1. cubic O2Zn, +1% uniaxial strain along [110]: PET-OMat-S+D3(BJ) (machine-learned potential) atomic volume 10 Å3/atom
2. AlN2Ti3 MAX phase: DFT (PBEsol) atomic volume 12 Å3/atom
3. cubic Cr7O12Sr (space group Im-3, No. 204): MACE-MPA-0 (machine-learned potential) atomic volume 10 Å3/atom
4. WV3O8 (space group Cmmm), +1% biaxial strain in the (001) plane: DFT (PBEsol) atomic volume 10 Å3/atom
5. tetragonal BrO4Y3 (space group P4/mmm, No. 123): HSE06 hybrid DFT atomic volume 17 Å3/atom
6. PbFCl-type CaClF, -2.4% biaxial strain in the (001) plane: PET-OMAD-S (machine-learned potential) atomic volume 16 Å3/atom [observed: unstrained CaClF (P4/nmm): volume = 17.23 Å³/atom (diffraction)]
7. monoclinic AuLa3O6 (space group P2/m, No. 10): DFT (PBEsol) atomic volume 15 Å3/atom
8. hexagonal ordered Si0.5Ge0.5 (space group P-6m2, No. 187), -0.75% biaxial strain in the (10-10) plane: Tersoff (force field) atomic volume 21 Å3/atom
9. tetragonal AlTa4W5 (space group P4/mmm, No. 123): DFT (PBEsol) atomic volume 16 Å3/atom
10. monoclinic Ti2W5 (space group C2/m, No. 12): r2SCAN meta-GGA atomic volume 16 Å3/atom
11. tetragonal Al2Ru (space group I4/mmm, No. 139), +0.5% uniaxial strain along [001]: SG4 atomic volume 14 Å3/atom
12. monoclinic AuPTe (space group Cm, No. 8), -1.2% uniaxial strain along [010]: r2SCAN meta-GGA (remark: doubtful: it relaxed to a cell whose proportions differ from the given one's by over 8%) atomic volume 24 Å3/atom
13. orthorhombic ordered Ba2.5Sr0.5Ti2O7 (space group Amm2, No. 38), at 1.5 GPa: PET-OMat-S (machine-learned potential) atomic volume 14 Å3/atom
14. monoclinic ordered PbS0.25Se0.5Te0.25 (space group C2/m, No. 12), +1.5% biaxial strain in the (001) plane: GFN1-xTB (tight binding) atomic volume 26 Å3/atom
15. triclinic ordered AgAlS0.5Te1.5 (space group P1, No. 1), P1 order with 50% unlike pairs: r2SCAN meta-GGA atomic volume 28 Å3/atom
16. trigonal As2CaO8Ti (space group P-3, No. 147): DFT (PBEsol) atomic volume 13 Å3/atom